DFT results

[r2SCAN meta-GGA] Cs1 Cu2 F7 (space group #13): volumetric mass density = 4.61 g/cm³, E_hull (compound itself excluded from the hull) = 4 meV per atom, E_coh per atom = 3.44 eV/atom
[HSE06 hybrid DFT] Li2CO3 (space group Cm): theoretical E_g (direct) = 7.26 eV; vs experimental value: Li2CO3 (C2/c): optical gap = 7.5 eV (roughly, between 7.1 and 7.6 eV by the onset's assumed shape, at 295 K, by reflection electron energy loss spectroscopy)